Simulation summary

We ran DFT-HSE06 on Ru₃Pt (space group Pm-3m) and found that its computed band gap E_g is 0.00 eV.

We ran DFT-HSE06 on Cd₅SSe₃Te (space group R3m) and found that its computed band gap E_g is 0.80 eV.

We ran DFT-HSE06 on NbW2Mo5 (space group I4/mmm) and found that its computed band gap E_g is 0.00 eV.

When ZnAgAuHf (space group F-43m) is calculated with DFT-HSE06, the computed band gap E_g is 0.00 eV.

We ran PBEsol+D3(BJ) on HgZnSeTe (space group P3m1) ((001) biaxial strain, ε = -1.5%) and found that its computed band gap E_g is 0.00 eV.

When La2AgCu (space group Fm-3m) is calculated with DFT-PBEsol, the computed band gap E_g is 0.00 eV.

When HfF₄ (space group Fdd2) is calculated with rev-vdW-DF2, the computed band gap E_g is 6.82 eV.

We ran rMS-RPBEl on Sc2GaC (space group R3m) (on the lattice of Ti2GaC) and found that its computed band gap E_g is 0.00 eV.

When Lu₃YSb₂Te₂ (space group Cm) is calculated with DFT-PBEsol, the computed band gap E_g is 0.00 eV.

When ZnLaAsO (space group R-3m) is calculated with HISS, the computed band gap E_g is 1.99 eV. Experimentally, ZnLaAsO (tetragonal ZrCuSiAs-type, P4/nmm) has a band gap of 1.5 eV (quoted from earlier work).

When CaAg2SiSTe3 (space group Cm) is calculated with DFT-r2SCAN, the computed band gap E_g is 1.62 eV.

We ran HSE12+SOC on ScHfSnN (space group P-3m1) and found that its computed band gap E_g is 0.00 eV.

We ran PBEsol+U on Al₂Zn₂MgO₆ (space group R3m) and found that its computed band gap E_g is 2.75 eV.

When Zn₂NaRbAs₂ (space group P4mm) is calculated with mBJ, the computed band gap E_g is 1.32 eV.

When GeSi₄C₄Sn (space group I-4) is calculated with DFT-HSE06, the computed band gap E_g is 1.72 eV.

We ran DFT-PBEsol on Al₂GaP₃ (space group Imm2) ((001)-plane biaxial strain: +3%, cell clamped out of plane) and found that its computed band gap E_g is 1.39 eV.

When AsSBr (space group P2₁/m) is calculated with DFT (LDA), the computed band gap E_g is 1.05 eV. In experiments on AsSBr (phase not stated), the optical gap is 2.67 eV (absorption edge).

We ran DD-r²SCANH on InGeTe₃ (space group R-3) and found that its computed band gap E_g is 1.26 eV.

When Ta₂CuSb₃ (space group P-4m2) is calculated with MN12-L, the computed band gap E_g is 0.00 eV.

We ran DFT-r2SCAN on SrMgO4 (space group C2) and found that its computed band gap E_g is 3.47 eV.

We ran DFT-HSE06 on TaBi₂NaO₆ (space group R3) ((10-10)-plane biaxial strain: +3%, cell clamped out of plane) and found that its computed band gap E_g is 4.24 eV.

We ran DFT-PBEsol on AuRh (space group P4/mmm) and found that its computed band gap E_g is 0.00 eV.

We ran HSEsol on In₄NP₃ (space group R3m) ((0001)-plane biaxial strain: +3%, cell clamped out of plane) and found that its computed band gap E_g is 0.00 eV.

We ran DFT-HSE06 on SrCaAuSb (space group F-43m) (-0.75% uniaxial strain along [100]) and found that its computed band gap E_g is 0.66 eV.